DFT results

r2SCAN+rVV10 run on CaZrTe (space group I4/mmm), no spin finished: volume = 26.0 Å³ per atom
r2SCAN meta-GGA run on cubic Rb2PdH6 (space group Fm-3m, cubic) finished: volume = 17.2 Å³ per atom
r2SCAN meta-GGA run on orthorhombic LaRu2P (space group Cmcm, orthorhombic) finished: volume = 18.2 Å³ per atom
r2SCAN+rVV10 run on rhombohedral Ca11Te9Cl4 (space group R-3m, rhombohedral) finished: volume = 30.2 Å³ per atom
r2SCAN meta-GGA run on hexagonal BaAlGe (space group P-6m2, hexagonal) finished: volume = 28.5 Å³ per atom
r2SCAN+rVV10 run on tetragonal Be3Te2I2 (space group P-4m2, tetragonal) finished: volume = 25.9 Å³ per atom
r2SCAN+rVV10 run on orthorhombic SrSnO3 (space group Imma, orthorhombic) finished: volume = 13.2 Å³ per atom; vs measured: SrSnO3 (Pnma): volume = 13.13 Å³/atom (diffraction)
r2SCAN meta-GGA run on Cu3BrCl2 (space group Imm2) finished: volume = 20.3 Å³ per atom
r2SCAN+rVV10 run on orthorhombic LaPd2Pb (space group Pmma, orthorhombic) finished: volume = 22.7 Å³ per atom
r2SCAN meta-GGA run on zircon-type ThSiO4 finished: volume = 13.5 Å³ per atom; vs measured: volume = 13.39 Å³/atom (diffraction)
r2SCAN+rVV10 run on monoclinic Y2CdSe4 (space group P2/c, monoclinic) finished: volume = 28.0 Å³ per atom
r2SCAN meta-GGA run on tetragonal LaNi2Bi2 (space group P4/nmm, tetragonal) finished: volume = 22.1 Å³ per atom
r2SCAN meta-GGA run on rhombohedral RbInO2 (space group R-3m, rhombohedral) finished: volume = 15.5 Å³ per atom
r2SCAN meta-GGA run on orthorhombic BaCaSi (space group Pnma, orthorhombic) finished: volume = 33.1 Å³ per atom
r2SCAN+rVV10 run on tetragonal Nb3Rh2Bi2 (space group P4/mmm, tetragonal) finished: volume = 21.2 Å³ per atom
r2SCAN meta-GGA run on tetragonal CaIrSi3 (space group I4mm, tetragonal) finished: volume = 17.3 Å³ per atom
r2SCAN meta-GGA run on trigonal LiRhSe2 (space group P-3m1, trigonal) finished: volume = 18.0 Å³ per atom
DFT (PBE) run on C15 LaPt2 (space group Fd-3m, cubic) finished: volume = 20.3 Å³ per atom; vs measured: volume = 19.58 Å³/atom (diffraction)
r2SCAN+rVV10 run on trigonal LiCu2I3 (space group P3m1, trigonal) finished: volume = 28.1 Å³ per atom
r2SCAN meta-GGA run on HfNi2Si3 (space group I4/mmm) finished: volume = 13.8 Å³ per atom
r2SCAN+rVV10 run on rhombohedral MgAl2Te4 (space group R-3m, rhombohedral) finished: volume = 30.8 Å³ per atom
DFT (PBE) run on KPt2Si2 (space group I4/mmm) finished: volume = 19.6 Å³ per atom
r2SCAN meta-GGA run on tetragonal Ca2GeSiN4 (space group I-4, tetragonal) finished: volume = 12.5 Å³ per atom
r2SCAN meta-GGA run on ScMg3 (space group Fm-3m) finished: volume = 22.3 Å³ per atom
r2SCAN meta-GGA run on thortveitite-type Mg2P2O7 finished: volume = 10.7 Å³ per atom; vs measured: volume = 10.69 Å³/atom (diffraction)
r2SCAN meta-GGA run on tetragonal PrScPt (space group I4/mmm, tetragonal) finished: volume = 24.4 Å³ per atom
r2SCAN meta-GGA run on LaFeCoP2 (space group I-4m2) finished: volume = 15.8 Å³ per atom
r2SCAN meta-GGA run on tetragonal Nb5P4 (space group I4/m, tetragonal) finished: volume = 17.9 Å³ per atom
r2SCAN meta-GGA run on Cs2Li3InO4 (space group P42/nnm) finished: volume = 16.1 Å³ per atom
r2SCAN+rVV10 run on rhombohedral Li2Ce4N4Se3 (space group R-3m, rhombohedral) finished: volume = 18.0 Å³ per atom
r2SCAN meta-GGA run on tetragonal ErNiBi2 (space group P4/nmm, tetragonal) finished: volume = 23.6 Å³ per atom
r2SCAN+rVV10 run on Zn2GaSe3Br (space group P1) finished: volume = 24.3 Å³ per atom